First-principles data

Task: estimate the PBEsol+U result for Ge<sub>3</sub>N<sub>2</sub>O<sub>3</sub> [Cmcm] (remark: doubtful: the pseudopotential, basis or grid may have caused an error).
Answer: mean atomic volume 10.9 A^3/atom

Q: What does HSE12 give for NbRhCu<sub>4</sub> [F-43m] (6 GPa)?
A: The mean atomic volume is 12.4 A^3/atom.

Task: estimate the hybrid DFT (HSE06) result for InGa<sub>2</sub>P<sub>2</sub>Sb [Imm2].
Answer: mean atomic volume 24.7 A^3/atom

Q: What does EAM (force field) give for Ti<sub>8</sub>Mo<sub>2</sub>NiPt [I4/mmm] (-0.75% (100) biaxial strain)?
A: The mean atomic volume is 16.3 A^3/atom.

Q: What does DFT (PBEsol) give for VPd<sub>7</sub> [Fm-3m]?
A: The mean atomic volume is 14.4 A^3/atom.

Q: What does hybrid DFT (HSE06) give for KYS<sub>2</sub> [P-3m1]?
A: The mean atomic volume is 26.2 A^3/atom.
In the lab, KYS2 (R-3m) shows a volume of 25.54 Å³/atom (293 K, diffraction).

Task: estimate the r²SCAN+rVV10 result for SnFBr [C2/m] (6 GPa).
Answer: mean atomic volume 19.2 A^3/atom

Task: estimate the r²SCAN0 result for AgHg<sub>2</sub>GaTe<sub>4</sub> [I-42m].
Answer: mean atomic volume 32.5 A^3/atom

Q: What does DFT (PBEsol) give for ZnGa2S2Te2 [P1]?
A: The mean atomic volume is 25.0 A^3/atom.

Q: What does r²SCAN+D3(BJ) give for NbMo [Cmmm]?
A: The mean atomic volume is 16.4 A^3/atom.

Q: What does LAK give for pyrite-type GeO<sub>2</sub>?
A: The mean atomic volume is 8.8 A^3/atom.
In experiments on GeO2 (P42/mnm), the volume is 9.22 Å³/atom (diffraction).

Q: What does DFT (PBEsol) give for L12 PtCu<sub>3</sub> (+2.4% (001) biaxial strain)?
A: The mean atomic volume is 12.5 A^3/atom.

Task: estimate the hybrid DFT (HSE06) result for In<sub>2</sub>Al<sub>3</sub>As<sub>4</sub>Sb [R3m].
Answer: mean atomic volume 26.4 A^3/atom

Task: estimate the hybrid DFT (HSE06) result for Ge<sub>2</sub>BiSbSe<sub>5</sub> [Cm] (-1% uniaxial strain parallel to [100]).
Answer: mean atomic volume 27.3 A^3/atom

Task: estimate the MACE-MPA-0 (machine-learned potential) result for Cr3MnAl2 [P4mm].
Answer: mean atomic volume 12.5 A^3/atom

Task: estimate the DFT (r2SCAN) result for LiScPtSn [F-43m].
Answer: mean atomic volume 17.1 A^3/atom

Q: What does hybrid DFT (HSE06) give for MnRh<sub>2</sub>Ga [Fm-3m] (-0.75% uniaxial strain parallel to [001])?
A: The mean atomic volume is 13.8 A^3/atom.

Task: estimate the DFT (PBEsol) result for LiIrGa<sub>2</sub> [Fm-3m].
Answer: mean atomic volume 13.6 A^3/atom
As measured, it has a volume of 13.53 Å³/atom (diffraction).

Q: What does DFT (r2SCAN) give for Cu<sub>4</sub>ZnAl [C2/m] (-0.75% (100) biaxial strain) (remark: doubtful: it relaxed to a cell whose proportions differ from the given one's by over 8%)?
A: The mean atomic volume is 12.2 A^3/atom.

Q: What does DFT (PBEsol) give for MgCd<sub>2</sub>ZnTe<sub>4</sub> [I-4]?
A: The mean atomic volume is 32.3 A^3/atom.

Task: estimate the BEEF-vdW result for lonsdaleite Ge.
Answer: mean atomic volume 24.3 A^3/atom
Experimentally, Ge (Fd-3m) has a volume of 22.63 Å³/atom (298 K, diffraction).

Q: What does MACE-MPA-0 (machine-learned potential) give for Mg<sub>4</sub>Au<sub>4</sub>GaHg<sub>3</sub> [P-43m]?
A: The mean atomic volume is 22.8 A^3/atom.

Task: estimate the MACE-MPA-0 (machine-learned potential) result for LiGeN [P63mc].
Answer: mean atomic volume 12.6 A^3/atom

Q: What does WC give for ordered In<sub>0.5</sub>Ga<sub>0.5</sub>Se [R-3m]?
A: The mean atomic volume is 22.4 A^3/atom.